{"formula": "TiTaCo2Si2", "sg": "Pmn21", "case": "(100) surface, 7.3 Å film", "xc": "rSCAN", "remark": "doubtful: it includes the strain energy of another functional's geometry", "surface energy [J m⁻²]": 3.05}
{"formula": "lanthanum copper oxide", "sg": "No. 69", "xc": "GGA-PBEsol", "atomic volume [Å^3/atom]": 14.0, "expt.": "volume = 13.65 Å³/atom (diffraction)"}
{"formula": "C3 Hf4 N1", "sg": "No. 221", "case": "B incorporated on the C sublattice, 1 out of 12", "xc": "GGA-PBEsol", "remark": "doubtful: the k-mesh, or the interpolation on it, may be too coarse", "average DOS within approximately ±0.4 eV of the Fermi level [states/eV per atom]": 0.193}
{"formula": "hcp cobalt metal(0001)", "sg": "No. 194", "case": "11.9 Å thick", "xc": "GGA-PBEsol", "average nearest-neighbor distance ⟨d_NN⟩ [Å]": 2.397, "film thickness (nucleus to nucleus) [Å]": 9.833, "minimum distance between any two atoms [Å]": 2.390}
{"formula": "2H-MoSSe", "case": "Nb incorporated on the Mo sublattice, 1 out of 8", "xc": "rev-vdW-DF2", "calculated max. energy gap near E_F [eV]": 0.489, "calculated gap between the highest occupied and lowest unoccupied levels [eV]": 0.000, "expt.": "MoSSe (P3m1): optical gap = 1.68 eV (film, 1 layer, photoluminescence)"}
{"formula": "galena (lead monosulfide)", "xc": "DFT-LDA", "bulk modulus [GPa]": 66, "expt.": "bulk modulus = 62.8 GPa (rocksalt (B1))"}
{"formula": "Br2 Cl1 P1 Sc2", "sg": "No. 47", "xc": "DFT-LDA", "average DOS within approximately ±0.4 eV of the Fermi level [states/eV per atom]": 0.344, "modulus of rigidity (Hill average) [GPa]": 39.38, "E_Hill [GPa]": 99.40, "highest phonon frequency at q = 0 for the cell used in the calculation [cm-1]": 286.8}
{"formula": "SiSSe", "sg": "P3m1", "case": "sheet, 1 layer", "xc": "PBE+D3(BJ)", "cleaving energy [J m⁻²]": 0.37}
{"formula": "C3 Hf2 Zr1(001)", "sg": "No. 71", "case": "19.5 Å thick", "xc": "DFT-LDA", "calculated E_gap [eV]": 0.00}
{"formula": "Ni1 Pt1 Si1(110)", "sg": "No. 216", "case": "7.8 Å thick", "xc": "GGA-PBEsol", "average DOS within approximately ±0.2 eV of the Fermi level [states/eV per atom]": 0.528}
{"formula": "As3 Ca2 Cs4 Rb1", "sg": "No. 139", "xc": "RPBE", "effective mass of electrons [m_e]": 0.21}
{"formula": "WMo", "sg": "Cmmm", "case": "(100) surface, 6.3 Å film", "xc": "GGA-PBEsol", "average nearest-neighbor distance ⟨d_NN⟩ [Å]": 2.591, "film thickness (nucleus to nucleus) [Å]": 4.399, "minimum distance between any two atoms [Å]": 2.590}